First-principles data

Calculations on a two-dimensional crystal of Ge3Bi3Sb2AsSe12 with r²SCAN (remark: doubtful) yield an electron affinity of 4.72 eV.
Calculations on a two-dimensional crystal of WSSe (space group R3m) (2 layers thick) with HSE06@PBE yield a calculated band gap of 1.56 eV. Measurements on WSSe (R3m) find an optical gap of 1.84 eV (film, 1 layer, photoluminescence band centre).
With LDA, we obtain for a sulfur atom occupying a nitrogen lattice site (SN) (next to 4 Al) in indium gallium aluminum nitride (InGa3Al2N6) (space group P3m1) (1 in every 18 substituted) a calculated gap between filled and empty levels of 0.000 eV.
Calculations on the (110) surface plane of ordered Hf0.5Ti0.5O2 (space group I41md) (4.7-Å-thick slab) with GGA-PBE yield a calculated smallest direct gap of 3.875 eV.
Calculations on a neutral barium vacancy (VBa) (site 1 of 2) in Ba2Sr2MoRuO8 (space group Amm2) (pure-element reservoirs, 28-atom supercell) with LDA (remark: doubtful: it includes the strain energy of another functional's geometry) yield a defect formation energy of 5.43 eV.
With GGA-PBEsol, we obtain for ordered Cd0.5Hg0.5Te (space group P-4m2) an energy of mixing from CdTe and HgTe in the F-43m structure of 4.623 meV/atom.
With LDA, we obtain for chalcopyrite CdGeAs2 (remark: doubtful: the k-points may have missed a band edge, or a crossing of bands) a calculated widest gap near the Fermi level of 0.235 eV and a calculated gap between filled and empty levels of 0.235 eV. In experiments on it, the band gap is 0.53 eV.
With GGA-PBE, we obtain for a neutral native copper interstitial (Cu_{i}) in sodium copper oxide (NaCuO) (space group I4/mmm) (pure-element reservoirs, 36-atom supercell) a defect formation energy of 1.57 eV.
With AM05, we obtain for the (100) surface plane of TiTaGeSi3 (space group C2) (8.4-Å-thick slab) a density of states within about 0.2 eV of the Fermi level of 0.567 states/eV per atom.
Calculations on the (11-20) surface plane of IrAuIn4 intermetallic (space group R-3m) (9.2-Å-thick slab) with GGA-PBE yield a work function of 4.25 eV.
Calculations on the (110) surface of NiRhCuAl (space group Pmm2) (8.6 Å film) with GGA-PBE yield a work function of 4.86 eV.
Calculations on HfZrAs3Se (space group Cmm2) (+3% biaxial strain in the (110) plane, indexed on the ordered cell) with LDA yield a density of states within about 0.4 eV of the Fermi level of 0.233 states/eV per atom.
Calculations on a lead atom occupying an aluminum lattice site (PbAl) in wurtzite AlN (doped at 1 in 18, biaxially strained by -1.5% in the (0001) plane) with GGA-PBE yield a net spin moment of the cell of 0.998 μB and a largest spin moment on one atom of 0.196 μB.
Calculations on a neutral interstitial nitrogen atom (N_{i}) in cesium copper fluoride (Cs2CuF6) (space group Fm-3m) (supercell of 36 atoms) with LDA yield a density of states within about 0.4 eV of the Fermi level of 0.482 states/eV per atom, a spin polarisation near the Fermi level of 24.09 %, a net spin moment of the cell of 0.843 μB and a largest spin moment on one atom of 0.732 μB.
With LDA, we obtain for thorium cobalt silicide (ThCo2Si2) (space group I4/mmm) (remark: doubtful: the average over energy may be far from the value at the Fermi level itself, and can even change the other way) a spin polarisation near the Fermi level of 9.45 %.
Calculations on the (111) surface plane of PdCd3 intermetallic (space group Pm-3m) (9.6-Å-thick slab) with LDA (remark: doubtful: it includes the strain energy of another functional's geometry) yield a surface energy of 0.93 J/m².